First-principles data

formula & space group & case & method & remark & result & expt. \\
\hline
trigonal InGaAlN$_3$ & P3m1 & -2% biaxial strain in the (11-20) plane & PET-OMat-S (machine-learned potential) & - & lattice thermal conductivity at 300 K, averaged over x, y and z 64.83 W/m·K; κ$_{lat}$ ⊥ c at 300 K 76.51 W/m·K; c-axis component of the lattice thermal conductivity tensor at 300 K 41.45 W/m·K; isotropic average of the lattice thermal conductivity tensor at 300 K in the absence of isotopic disorder 66.60 W/m·K & - \\
tetragonal In$_2$AlAsSb$_2$ & I$\bar{4}$m2 & +3% biaxial strain in the (001) plane & PET-OMat-S (machine-learned potential) & - & lattice thermal conductivity at 300 K, averaged over x, y and z 11.34 W/m·K; κ$_{lat}$ ⊥ c at 300 K 13.02 W/m·K; isotropic average of the lattice thermal conductivity tensor at 300 K in the absence of isotopic disorder 11.39 W/m·K & - \\
trigonal ordered Mg$_{0.5}$Zn$_{0.5}$O & P$\bar{3}$m1 & +1% uniaxial strain along [0001] & r2SCAN & - & lattice thermal conductivity at 300 K, averaged over x, y and z 6.888 W/m·K; κ$_{lat}$ ⊥ c at 300 K 8.251 W/m·K; c-axis component of the lattice thermal conductivity tensor at 300 K 4.161 W/m·K; isotropic average of the lattice thermal conductivity tensor at 300 K in the absence of isotopic disorder 7.043 W/m·K & - \\
rhombohedral ordered Mg$_{0.5}$Zn$_{0.5}$Se & R3m & - & r2SCAN & - & lattice thermal conductivity at 300 K, averaged over x, y and z 13.60 W/m·K; κ$_{lat}$ ⊥ c at 300 K 14.18 W/m·K; c-axis component of the lattice thermal conductivity tensor at 300 K 12.45 W/m·K; isotropic average of the lattice thermal conductivity tensor at 300 K in the absence of isotopic disorder 14.50 W/m·K & - \\
hexagonal Ga$_4$PN$_3$ & P6$_3$mc & - & PBEsol & - & lattice thermal conductivity at 300 K, averaged over x, y and z 52.58 W/m·K; κ$_{lat}$ ⊥ c at 300 K 47.04 W/m·K; c-axis component of the lattice thermal conductivity tensor at 300 K 63.64 W/m·K; isotropic average of the lattice thermal conductivity tensor at 300 K in the absence of isotopic disorder 54.85 W/m·K & - \\
Al6N5P & P31m & -1.2% biaxial strain in the (0001) plane & PET-OMAD-S (machine-learned potential) & - & lattice thermal conductivity at 300 K, averaged over x, y and z 72.46 W/m·K; κ$_{lat}$ ⊥ c at 300 K 70.42 W/m·K; c-axis component of the lattice thermal conductivity tensor at 300 K 76.54 W/m·K; isotropic average of the lattice thermal conductivity tensor at 300 K in the absence of isotopic disorder 72.50 W/m·K & - \\
tetragonal Mg$_2$ZnO$_3$ & I4/mmm & at 4 GPa & r2SCAN & - & lattice thermal conductivity at 300 K, averaged over x, y and z 25.38 W/m·K; κ$_{lat}$ ⊥ c at 300 K 28.96 W/m·K; isotropic average of the lattice thermal conductivity tensor at 300 K in the absence of isotopic disorder 26.41 W/m·K & - \\
layered hexagonal MgMoN$_2$ & - & +1% uniaxial strain along [0001] & PET-OMat-S (machine-learned potential) & - & lattice thermal conductivity at 300 K, averaged over x, y and z 48.04 W/m·K; κ$_{lat}$ ⊥ c at 300 K 59.67 W/m·K; c-axis component of the lattice thermal conductivity tensor at 300 K 24.78 W/m·K; isotropic average of the lattice thermal conductivity tensor at 300 K in the absence of isotopic disorder 57.02 W/m·K & - \\
cubic beryllium oxide & F$\bar{4}$3m & - & PBEsol & - & lattice thermal conductivity at 300 K, averaged over x, y and z 423.8 W/m·K; isotropic average of the lattice thermal conductivity tensor at 300 K in the absence of isotopic disorder 434.8 W/m·K & BeO (beryllia, P63mc): thermal conductivity = 260 W/(m K) (298 K) \\
orthorhombic Ga$_3$AsP$_2$ & Cmc2$_1$ & - & PET-OMat-S (machine-learned potential) & - & lattice thermal conductivity at 300 K, averaged over x, y and z 32.34 W/m·K; isotropic average of the lattice thermal conductivity tensor at 300 K in the absence of isotopic disorder 33.20 W/m·K & - \\
orthorhombic MgZn$_2$O$_3$ & Pmn2$_1$ & - & PET-MAD-S 1.6 (machine-learned potential) & - & lattice thermal conductivity at 300 K, averaged over x, y and z 28.25 W/m·K; isotropic average of the lattice thermal conductivity tensor at 300 K in the absence of isotopic disorder 30.35 W/m·K & - \\
Mg2SSe & P-4m2 & - & PET-OMat-S (machine-learned potential) & - & lattice thermal conductivity at 300 K, averaged over x, y and z 16.41 W/m·K; κ$_{lat}$ ⊥ c at 300 K 17.60 W/m·K; c-axis component of the lattice thermal conductivity tensor at 300 K 14.02 W/m·K; isotropic average of the lattice thermal conductivity tensor at 300 K in the absence of isotopic disorder 17.36 W/m·K & - \\
hexagonal ScAuO$_2$ & P6$_3$/mmc & -0.5% biaxial strain in the (0001) plane & PET-OMat-S (machine-learned potential) & - & lattice thermal conductivity at 300 K, averaged over x, y and z 14.89 W/m·K; κ$_{lat}$ ⊥ c at 300 K 12.34 W/m·K; c-axis component of the lattice thermal conductivity tensor at 300 K 20.01 W/m·K; isotropic average of the lattice thermal conductivity tensor at 300 K in the absence of isotopic disorder 14.90 W/m·K & - \\
3R-MoS2 & R3m & - & PET-OMat-S+D3(BJ) (machine-learned potential) & - & lattice thermal conductivity at 300 K, averaged over x, y and z 64.28 W/m·K; κ$_{lat}$ ⊥ c at 300 K 94.98 W/m·K; c-axis component of the lattice thermal conductivity tensor at 300 K 2.876 W/m·K; isotropic average of the lattice thermal conductivity tensor at 300 K in the absence of isotopic disorder 77.45 W/m·K & MoS2 (P63/mmc): thermal conductivity = 50 W/(m K) (multilayer, approximate), thermal conductivity = 80 W/(m K) (in the basal plane, 295 K, time-domain thermoreflectance), thermal conductivity = 4.75 W/(m K) (along c, 295 K, time-domain thermoreflectance) \\
trigonal ordered Sc$_{0.5}$Al$_{0.5}$N & P3m1 & -0.75% uniaxial strain along [11-20] & PET-MAD-S 1.6 (machine-learned potential) & - & lattice thermal conductivity at 300 K, averaged over x, y and z 64.34 W/m·K; κ$_{lat}$ ⊥ c at 300 K 70.07 W/m·K; c-axis component of the lattice thermal conductivity tensor at 300 K 52.86 W/m·K; isotropic average of the lattice thermal conductivity tensor at 300 K in the absence of isotopic disorder 64.37 W/m·K & - \\
tetragonal AlBAs$_2$ & P$\bar{4}$m2 & - & PET-MAD-S 1.6 (machine-learned potential) & - & lattice thermal conductivity at 300 K, averaged over x, y and z 93.98 W/m·K; κ$_{lat}$ ⊥ c at 300 K 95.32 W/m·K; c-axis component of the lattice thermal conductivity tensor at 300 K 91.29 W/m·K; isotropic average of the lattice thermal conductivity tensor at 300 K in the absence of isotopic disorder 95.27 W/m·K & - \\
rhombohedral magnesium nitride & R$\bar{3}$c & at 4 GPa & PET-OMat-S (machine-learned potential) & - & lattice thermal conductivity at 300 K, averaged over x, y and z 13.17 W/m·K; κ$_{lat}$ ⊥ c at 300 K 12.63 W/m·K; c-axis component of the lattice thermal conductivity tensor at 300 K 14.25 W/m·K; isotropic average of the lattice thermal conductivity tensor at 300 K in the absence of isotopic disorder 13.63 W/m·K & - \\
AlGaP2 & P-4m2 & 1 + 1 superlattice & r2SCAN & - & lattice thermal conductivity at 300 K, averaged over x, y and z 52.86 W/m·K; κ$_{lat}$ ⊥ c at 300 K 56.47 W/m·K; c-axis component of the lattice thermal conductivity tensor at 300 K 45.62 W/m·K; isotropic average of the lattice thermal conductivity tensor at 300 K in the absence of isotopic disorder 54.46 W/m·K & - \\
rhombohedral InGeSb & R$\bar{3}$m & - & r2SCAN & doubtful: two programs disagree under PBEsol; metallic, and in good metals electrons carry most of the heat; the lattice part leaves out scattering by electrons, so may be too high & lattice thermal conductivity at 300 K, averaged over x, y and z 8.348 W/m·K; c-axis component of the lattice thermal conductivity tensor at 300 K 7.801 W/m·K & - \\
CdZn4Se5 & R3m & - & PET-OMAD-S (machine-learned potential) & - & lattice thermal conductivity at 300 K, averaged over x, y and z 6.141 W/m·K; κ$_{lat}$ ⊥ c at 300 K 6.849 W/m·K; isotropic average of the lattice thermal conductivity tensor at 300 K in the absence of isotopic disorder 6.321 W/m·K & - \\
hexagonal YTeF & P$\bar{6}$m2 & - & PET-MAD-S 1.6 (machine-learned potential) & - & lattice thermal conductivity at 300 K, averaged over x, y and z 4.805 W/m·K; κ$_{lat}$ ⊥ c at 300 K 4.221 W/m·K; c-axis component of the lattice thermal conductivity tensor at 300 K 5.974 W/m·K; isotropic average of the lattice thermal conductivity tensor at 300 K in the absence of isotopic disorder 4.902 W/m·K & - \\
orthorhombic ordered Ga$_{0.25}$Al$_{0.75}$N & Amm2 & - & PET-MAD-S 1.6 (machine-learned potential) & - & lattice thermal conductivity at 300 K, averaged over x, y and z 124.3 W/m·K; isotropic average of the lattice thermal conductivity tensor at 300 K in the absence of isotopic disorder 130.2 W/m·K & - \\
ScAl3N4 & P3m1 & - & PET-MAD-S 1.6 (machine-learned potential) & - & lattice thermal conductivity at 300 K, averaged over x, y and z 88.23 W/m·K; κ$_{lat}$ ⊥ c at 300 K 111.7 W/m·K; c-axis component of the lattice thermal conductivity tensor at 300 K 41.26 W/m·K; isotropic average of the lattice thermal conductivity tensor at 300 K in the absence of isotopic disorder 88.30 W/m·K & - \\
tetragonal TiGeO$_4$ & I4$_1$/a & - & PET-OMat-S+D3(BJ) (machine-learned potential) & - & lattice thermal conductivity at 300 K, averaged over x, y and z 4.793 W/m·K; κ$_{lat}$ ⊥ c at 300 K 5.671 W/m·K; c-axis component of the lattice thermal conductivity tensor at 300 K 3.036 W/m·K; isotropic average of the lattice thermal conductivity tensor at 300 K in the absence of isotopic disorder 4.822 W/m·K & - \\